compound  symmetry  case  method  remark  result  lab value
BaBi2Mn2  I4/mmm  under 1.5 GPa  r2SCAN+rVV10  -  theoretical smallest direct gap 0.512 eV  -
In8NP7  P-4m2  -  HSE12  -  theoretical smallest direct gap 0.953 eV  -
Mg3Cd3S5Se  P3m1  -  PBE0  -  theoretical smallest direct gap 3.434 eV  -
ilmenite lithium niobate  -  +1% biaxial strain in (0001), no Poisson relaxation  DFT-PBEsol  -  theoretical smallest direct gap 3.957 eV  unstrained LiNbO3 (R3c): smallest direct gap 4.3 eV (single crystal, 298 K, direct transition)
HgO6Si2Zn  R3  -  QSGW  -  theoretical smallest direct gap 4.745 eV  -
Ca3Sn2PbTe6  C2/m  -  evGW0@r2SCAN  -  theoretical smallest direct gap 0.743 eV  -
21R-SiC  R3m  +2.4% uniaxial strain along [1-100]  hybrid DFT (HSE06)  -  theoretical smallest direct gap 3.860 eV  unstrained SiC (3C, F-43m): smallest direct gap 6.0 eV (298 K)
wurtzite CdSe  P63mc  +2% biaxial strain in the (10-10) plane, other dimensions held  hybrid DFT (HSE06)  -  theoretical smallest direct gap 1.415 eV  unstrained CdSe (hexagonal, P63mc): band gap 1.74 eV
montroydite (mercuric oxide)  -  +2% biaxial strain in (001), no Poisson relaxation  GW (G0W0@r2SCAN)  -  theoretical smallest direct gap 3.068 eV  -
Al2InP3  I-4m2  under 6 GPa  hybrid DFT (HSE06)  -  theoretical smallest direct gap 2.450 eV  -
HgCd3S2Se2  Pmm2  -  PBE0  -  theoretical smallest direct gap 1.813 eV  -
cubic silicon nitride  -  [001]–[110] shear strain: +3.6%  GFN1-xTB (tight binding)  -  theoretical smallest direct gap 4.053 eV  unstrained Si3N4 (γ, spinel, Fd-3m): band gap 5.05 eV (direct)
GeO4Sn  I-4m2  (001) plane strained biaxially by +1%  SCAN+rVV10  -  theoretical smallest direct gap 2.558 eV  -
CaK2S4Zr  P2/m  -  vdW-DF2  -  theoretical smallest direct gap 1.082 eV  -
SrCaO4  C2  +3% biaxial strain in the (001) plane  r2SCAN-L  -  theoretical smallest direct gap 3.445 eV  -
AlAuLiSc  F-43m  cell parameters taken from LiScAuGa  hybrid DFT (HSE06)  -  theoretical smallest direct gap 1.523 eV  -
In2Te5  C2/m  +0.75% uniaxial strain along [010]  HSE06+D3(BJ)  -  theoretical smallest direct gap 1.463 eV; energy relative to the unstrained cell 0.301 meV/atom; uniaxial stress, positive in tension 0.409 GPa  -
CuLaS3Sn  Ama2  -  r2SCANh+SOC  -  theoretical smallest direct gap 2.383 eV  -
BiGe2SbTe5  Cm  -  hybrid DFT (HSE06)  doubtful: the gap is so narrow that the bands may be crossed or inverted  theoretical smallest direct gap 0.420 eV  -
CsGeSe3  P-1  -  hybrid DFT (HSE06)  -  theoretical smallest direct gap 2.399 eV  -
AgAlS2  P3m1  -1.6% biaxial strain in the (11-20) plane  DFT-PBEsol  -  theoretical smallest direct gap 2.009 eV  unstrained AgAlS2 (I-42d): band gap 3.13 eV (single crystal, room-temperature gap)
B1 magnesium telluride  -  -  r2SCAN0  -  theoretical smallest direct gap 4.100 eV  MgTe (F-43m): band gap 3.6 eV
Cd2Hg3S3Se2  Imm2  (001) plane strained biaxially by -2.4%  hybrid DFT (HSE06)  -  theoretical smallest direct gap 0.679 eV; energy relative to the unstrained cell 4.870 meV/atom; mean in-plane stress, positive in tension -1.210 GPa  -
HfSe2  I-42d  -  DFT (r2SCAN)  -  theoretical smallest direct gap 2.463 eV  HfSe2 (1T, P-3m1): smallest direct gap 2.02 eV (reflectivity)